Computed values

crystal; symmetry; system; method; formation energy [eV/atom]; experimental value
CNb2Se2; R-3m, No. 166; -; r2SCAN+rVV10; -0.88; -
CaICl; P4/nmm; -; r²SCAN; -2.22; -
CsRu2Sb2; I4/mmm; -; r2SCAN+rVV10; -0.21; -
K2MgO6Se2; R-3m, No. 166; -; r²SCAN; -1.72; -
rucklidgeite (Bi2PbTe4); -; -; r2SCAN+rVV10; -0.33; formation enthalpy -150 kJ/mol
HfSbSc; Cmcm, No. 63; -; r2SCAN+rVV10; -0.78; -
lithium hexafluorotitanate; P-31m, No. 162; -; r²SCAN; -3.51; -
aluminum antimonate; Cmmm, No. 65; -; r2SCAN+rVV10; -2.38; -
GaO(OH); R3m; -; r²SCAN; -1.70; GaO(OH) (Pnma): formation enthalpy -705.1 kJ/mol (powder, from solubility measurements and heat-capacity entropy)
LaRhSi; P2_13, No. 198; -; GGA-PBEsol; -0.96; -
BaGa5Y4; Cmcm, No. 63; -; GGA-PBE; -0.59; -
CaMg2Ni3Tb2; Cm, No. 8; -; GGA-PBEsol; -0.21; -
chalcopyrite copper aluminum disulfide; -; -; HSE; -0.99; -
cubic silver phosphate; -; -; r²SCAN; -1.22; formation enthalpy -1.302 eV/atom (298 K)
PaTh3; Pm-3m, No. 221; -; GGA-PBE; 0.07; -
ClITl; I4/mmm, No. 139; -; r2SCAN+rVV10; -0.80; -
MnO7V2; R-3, No. 148; -; r2SCAN+U; -2.15; -
AlNa3O4Rb2; C2, No. 5; -; r²SCAN; -1.94; -
PtZn; Pm-3m, No. 221; -; GGA-PBE; -0.51; -
CeGe2Ni2; P4/nmm, No. 129; NSP calculation; r²SCAN; -0.69; -
GePbS2; P1, No. 1; -; r2SCAN+rVV10; -0.47; -
Lu3Rh8Th2Y3; Pm-3m, No. 221; -; r2SCAN+rVV10; -0.88; -
S3Sn2Tl2; C2/c, No. 15; -; r2SCAN+rVV10; -0.49; -
HfN2Ti; R-3m, No. 166; -; r²SCAN; -1.89; -